Se [P3$_1$21] was studied in MACE-MPA-0+D3(BJ) (machine-learned potential) (remark: doubtful: it relaxed to a cell whose proportions differ from the given one's by over 8%), where its volume equals 28.7 Å³/atom. Experiment gives Se (P3121) a volume of 26.10 Å³/atom (diffraction). CaSc$_2$Si$_2$O$_8$ [P$\bar{3}$c1] was studied in PBE (remark: doubtful), where its hole mass (harmonic mean over directions) equals 3.663 m_e. Within r2SCAN, CoNbSi$_2$ [Pmmm] is found to have a density of states within about 0.2 eV of the Fermi level of 0.686 states/eV per atom and a mean Fermi velocity of 3.097 10⁵ m/s. Within PET-MAD-S 1.6 (machine-learned potential), InGa$_2$N$_3$ [P3m1] is found to have a shear modulus (Hill average) of 81.66 GPa, a Young's modulus (Hill average) of 210.7 GPa, an elastic constant C11 of 295.7 GPa, an elastic constant C12 of 105.5 GPa, an elastic constant C13 of 86.67 GPa and an elastic constant C33 of 356.1 GPa. HgZn$_2$Sn$_3$P$_6$ [P$\bar{4}$m2] (+1% equibiaxial strain in (110)) was studied in PET-MAD-S 1.6 (machine-learned potential), where its energy relative to the unstrained cell equals 1.242 meV/atom and its mean in-plane stress, positive in tension equals 0.873 GPa. Ca$_2$CdNiO$_6$ [P4/mmm] (in the unit cell of Ca$_2$MnNiO$_6$) was studied in PBEsol, where its mean distance to the nearest neighbour equals 1.944 Å and its mean distance from the Cd site to its 6 nearest neighbours equals 1.897 Å. Within AM05, CoPt [Pm-3m] (remark: doubtful: the cell is unstable against strain in DFT) is found to have an elastic constant C11 of 126.4 GPa, an elastic constant C12 of 301.0 GPa and an elastic constant C44 of 148.1 GPa. Within PBE, Au$_3$Ag$_2$ [P4/mmm] (in the unit cell of Li$_3$Ag$_2$) is found to have a density of states within about 0.2 eV of the Fermi level of 0.247 states/eV per atom. Within PBE, Ga$_3$Al$_2$As$_4$Sb [R3m] (remark: doubtful) is found to have an elastic constant C44 of 33.03 GPa, a Poisson's ratio (Hill average) of 0.288, a Vickers hardness (empirical estimate) of 4.391 GPa, a longitudinal speed of sound in a polycrystal of 4.625 km/s, a transverse speed of sound in a polycrystal of 2.522 km/s and an elastic Debye temperature of 286.9 K. TaReTe$_4$ [P$\bar{6}$m2] (at p = 4 GPa) was studied in r2SCAN, where its density of states within about 0.2 eV of the Fermi level equals 0.773 states/eV per atom. Within SCAN, InSc$_3$N$_4$ [Pmm2] is found to have a calculated smallest direct gap of 1.831 eV. Within PBEsol, Ge4SnSiN8 [R3m] (+1% biaxial strain in the (0001) plane) is found to have a hole mass (harmonic mean over directions) of 0.741 m_e, an energy relative to the unstrained cell of 3.363 meV/atom and a mean in-plane stress, positive in tension of 5.436 GPa. A 2D sheet of Bi$_2$S$_3$ (in-plane strain: +3.6%, biaxial) was studied in PBE+D3, where its calculated smallest direct gap equals 1.303 eV. Within PBEsol, cubic double perovskite Ba$_2$ZnWO$_6$ (+2.4% axial strain in the [110] direction) is found to have an electron effective mass of 1.41 m_e. Within r2SCAN, Na3As-type Na$_3$Sb is found to have a calculated smallest direct gap of 0.994 eV. Experimentally, it has a band gap of 1.1 eV (α). Within PBE, Ge$_3$SiO$_8$ [C2] (+3% axial strain in the [100] direction) is found to have an electron effective mass of 0.53 m_e. Hf$_4$ZrO$_{10}$ [C2/m] was studied in PBEsol (remark: doubtful), where its hole mass (harmonic mean over directions) equals 0.707 m_e. h-WO$_3$ [P6/mmm] (+3% shear, axes [11$\bar{2}$0] and [1$\bar{1}$00]) was studied in PBE, where its energy relative to the unstrained cell equals 6.153 meV/atom and its shear stress equals 4.261 GPa. Within GFN1-xTB (tight binding), In$_4$NP$_3$ [R3m] (-2% axial strain in the [1$\bar{1}$00] direction) is found to have an energy relative to the unstrained cell of 2.225 meV/atom and a uniaxial stress, positive in tension of -1.376 GPa. Within HSE06, Cd4SSeTe2 [Pm] (+1% uniaxial strain along [010], other dimensions held) is found to have a calculated band gap of 0.67 eV. Within HSE06, YScO3 [P3m1] is found to have a calculated band gap of 5.40 eV. Experimentally, YScO3 (amorphous) has a band gap of 6.0 eV (film). Within PBEsol, Mg$_4$SnSiO$_8$ [P3m1] (+1.5% axial strain in the [0001] direction) is found to have a mean transverse strain of -0.384 %. SiGe [P3m1] (-0.75% axial strain in the [0001] direction) was studied in GFN1-xTB (tight binding) (remark: without LO-TO splitting), where its highest zone-center phonon equals 427 cm-1. In experiments on Si0.5Ge0.5 (diamond-type random alloy, Fd-3m), the highest zone-centre phonon is 490 cm⁻¹ (film, 300 K, Raman scattering). Within PBEsol, TiCo [Pm$\bar{3}$m] (-4.5% biaxial strain in (001), no Poisson relaxation) (remark: not the ground state; without LO-TO splitting) is found to have a highest zone-center phonon of 277 cm-1.